Within PBEsol+U, Cd3BeS2Se2 (P3m1) is found to have a volume per atom of 23.7 A^3/atom.
ScInAlN₃ (No. 8) was studied in GGA-PBEsol, where its volume per atom equals 13.2 A^3/atom.
wurtzite GaSb (No. 186) was studied in GGA-PBEsol, where its volume per atom equals 28.5 A^3/atom.
MgZnO₂ (No. 156) (biaxial ε_∥ = +1.5%, (112̄0) plane) was studied in rigid-ion Morse (force field), where its volume per atom equals 12.0 A^3/atom.
Within SevenNet-0 (machine-learned potential), WMoO6 (P21) is found to have a volume per atom of 14.5 A^3/atom.
WMoS₃Se (No. 156) was studied in PET-OMAD-S+D3(BJ) (machine-learned potential), where its volume per atom equals 16.9 A^3/atom.
HfTiGe₂ (No. 31) was studied in GGA-PBE, where its volume per atom equals 17.4 A^3/atom.
Within SCAN, PbGa₂H₂ (No. 164) is found to have a volume per atom of 15.7 A^3/atom.
Within PET-OMAD-S (machine-learned potential), ZrNbSi2 (Pmmm) (at 2.5 GPa) is found to have a volume per atom of 16.2 A^3/atom.
TiV₃O₈ (No. 10) (biaxial ε_∥ = -1.5%, (001) plane) was studied in CHGNet 0.3.0 (machine-learned potential), where its volume per atom equals 10.3 A^3/atom.
Within CHGNet 0.3.0 (machine-learned potential), cubic CsSrBr₃ is found to have a volume per atom of 44.4 A^3/atom.
TiTaAl₆ (No. 123) was studied in GGA-PBE, where its volume per atom equals 16.0 A^3/atom.
Within r2SCAN meta-GGA, AlSn (No. 156) is found to have a volume per atom of 22.3 A^3/atom.
Within GGA-PBE, alpha-Si₃N₄ (No. 159) (biaxial ε_∥ = -2.25%, (0001) plane) is found to have a volume per atom of 10.3 A^3/atom. When unstrained Si3N4 (P31c) is measured, the volume is 10.49 Å³/atom (diffraction).
HfMoO₅ (No. 6) (-1.5% [100] uniaxial strain) was studied in GGA-PBE, where its volume per atom equals 13.8 A^3/atom.
Within PET-OMat-S (machine-learned potential), CrNbCSi (R3m) (-1.6% biaxial strain in the (0001) plane) is found to have a volume per atom of 12.5 A^3/atom.